Simulation summary

Compound & Space group & Case & Functional & Remark & Result & expt. \\
\hline
WMoIrPt & Pmm2 & - & PET-OMat-S (machine-learned potential) & - & lowest optical phonon at the zone centre (negative if imaginary) 98.36 cm⁻¹ & - \\
Na3As-type trilithium phosphide & - & - & GW (G0W0 from PBE) & - & computed band gap 1.46 eV & - \\
wurtzite zinc monosulfide & P63mc, no. 186 & 8 GPa & PBEsol & - & shear modulus (Hill average) 31.68 GPa; Young's modulus (Hill average) 86.88 GPa; elastic constant C11 156.0 GPa; elastic constant C12 95.23 GPa; elastic constant C13 80.53 GPa & ZnS (P63mc) at ambient pressure: shear modulus 33.3 GPa (single crystal), Young's modulus 87.3 GPa (single crystal), C11 124 GPa (single crystal, ultrasonic), C12 59 GPa (single crystal, ultrasonic); ZnS (wurtzite (2H), P63mc) at ambient pressure: C13 45 GPa (single crystal, 298 K) \\
MgZnSe2 & R-3m, no. 166 & +2% equibiaxial strain in (0001) & PBEsol & - & strain normal to the (0001) plane -1.308 % & - \\
CaNiF3 & Pm-3m, no. 221 & - & PBEsol & without LO-TO splitting & highest zone-center phonon 452 cm⁻¹ & - \\
Ti2AgAl & P3m1 & - & r2SCAN & - & resistivity times mean free path, ρλ (along c) 161.3 10⁻¹⁶ Ω m² & - \\
CdZn3O4 & P-43m, no. 215 & - & MS2 & - & computed band gap 0.29 eV & CdZn3O4 (alloy, P63mc): band gap 2.46 eV (film, near-band-edge luminescence) \\
cubic ReO3 & Pm-3m & at 15 GPa & revPBE & - & density of states within about 0.2 eV of the Fermi level 0.205 states/eV per atom; mean Fermi velocity 9.133 10⁵ m/s & - \\
D019 Ti3Sn & P63/mmc, no. 194 & - & SevenNet-0 (machine-learned potential) & - & volume 18.0 Å³ per atom & - \\
CsI & Fm-3m & - & PBEsol & without LO-TO splitting & highest zone-center phonon 62 cm⁻¹ & CsI (Pm-3m): highest zone-centre phonon 63.71 cm⁻¹ (measured phonon dispersion) \\
WC-type hafnium monosulfide & - & - & optB88-vdW & - & computed band gap 0.00 eV & - \\
B2 ScAu & - & - & PBEsol & - & bulk modulus 117 GPa & - \\
YScGaN3 & P3m1, no. 156 & -2.25% equibiaxial strain in (0001) & GW (G0W0 from PBE) & - & computed smallest direct gap 2.396 eV & - \\
platinum & - & +1.5% equibiaxial strain in (001) & PBEsol & - & phonon-limited resistivity at 300 K 8.7 μΩ cm & unstrained Pt (Fm-3m): resistivity 10 μΩ cm (293 K) \\
HfAl3B8 & P6/mmm, no. 191 & - & PBEsol & - & transverse speed of sound in a polycrystal 4.718 km/s; elastic Debye temperature 756.2 K & - \\
Al2SbP & P-4m2, no. 115 & - & GW (G0W0 from PBE) & - & computed band gap 1.14 eV & - \\